DFT results

At the hybrid DFT (HSE06) level, Mo6BGe2 in P-31m shows a volume of 16.4 Å³/atom.
At the hybrid DFT (HSE06) level, K2MgH4 in #139 shows a volume of 15.6 Å³/atom. In the lab, it shows a volume of 15.82 Å³/atom (diffraction).
According to hybrid DFT (HSE06), Al3GaP2Sb2 in Pm has a volume of 24.5 Å³/atom.
At the Vashishta (force field) level, 8H-silicon carbide in #186 (-1.5% uniaxial strain along [0001]) shows a volume of 10.2 Å³/atom. Measurements on unstrained SiC (8-layer polytype, P63mc) find a volume of 10.34 Å³/atom (diffraction).
According to hybrid DFT (HSE06), Li2BaSe2 in #139 has a volume of 22.9 Å³/atom.
At the hybrid DFT (HSE06) level, NbNi2 in #63 (remark: doubtful) shows a volume of 12.9 Å³/atom.
At the DFT (r2SCAN) level, Zr2SiGeO8 in #119 shows a volume of 11.4 Å³/atom.
At the r2SCAN+SOC level, HfRhPt in #44 shows a volume of 16.5 Å³/atom.
At the hybrid DFT (HSE06) level, TaNbV10 in #12 shows a volume of 13.9 Å³/atom.
According to PET-OMat-S (machine-learned potential), Li5CdCu4 in Cmmm has a volume of 14.4 Å³/atom.
At the hybrid DFT (HSE06) level, La3Bi6Sb2As in #12 shows a volume of 29.5 Å³/atom.
According to MACE-MPA-0 (machine-learned potential), AuRhTe2 in #166 has a volume of 27.4 Å³/atom.
At the DFT (PBEsol) level, cubic tantalum carbide shows a volume of 11.0 Å³/atom. In the lab, TaC (Fm-3m) shows a volume of 11.04 Å³/atom (diffraction).
At the OFR2 level, Pd5PtAg2 in #10 shows a volume of 15.1 Å³/atom.
According to HSE06+D3(BJ), Ga2SeS in #160 (+0.5% uniaxial strain along [1-100]) has a volume of 22.2 Å³/atom.
At the DFT (PBEsol) level, BaCaAu4Si4 in #65 shows a volume of 19.6 Å³/atom.
According to hybrid DFT (HSE06), L12 VPd3 (remark: doubtful) has a volume of 15.0 Å³/atom. In the lab, VPd3 (I4/mmm) shows a volume of 14.34 Å³/atom (diffraction).
At the hybrid DFT (HSE06) level, InTeS in #63 (at 4.5 GPa) shows a volume of 24.4 Å³/atom.
According to rev-vdW-DF2, A15 niobium-tin in #223 has a volume of 18.7 Å³/atom. When it is measured, the volume is 18.49 Å³/atom (diffraction).
According to HISS, TiNiGe in #62 (+0.75% biaxial strain in the (001) plane) has a volume of 13.5 Å³/atom.
At the optB88-vdW level, La2CuC in #71 shows a volume of 25.1 Å³/atom.
According to DFT (r2SCAN), KNaZn2Sb2 in #164 has a volume of 28.4 Å³/atom.
According to DFT (r2SCAN), HfTiAu2 in P4mm (-0.75% biaxial strain in the (001) plane) has a volume of 18.0 Å³/atom.
According to DFT (r2SCAN), Cs4AuHCl2 in #10 (+1.5% uniaxial strain along [010]) has a volume of 42.7 Å³/atom.
At the DFT (LDA) level, SrClI in #156 shows a volume of 33.2 Å³/atom.
According to PET-MAD-S 1.6 (machine-learned potential), InGa5P6 in #115 has a volume of 21.1 Å³/atom.
According to rVV10, HfSSe in P63mc has a volume of 24.5 Å³/atom.
According to PET-OMat-S (machine-learned potential), Hf2TiRh in #123 has a volume of 18.5 Å³/atom.
At the HISS level, Ga4AlAs3Sb2 in #160 (+2.4% biaxial strain in the (10-10) plane) shows a volume of 25.7 Å³/atom.
According to DFT (r2SCAN), Cs4CuAg3Po4 in #121 has a volume of 37.6 Å³/atom.
According to DFT (r2SCAN), Mg2NbPd3 in P4/mmm (+1% biaxial strain in the (100) plane) has a volume of 16.0 Å³/atom.
According to DFT (PBEsol), AgSnCl3 in P1 has a volume of 30.4 Å³/atom.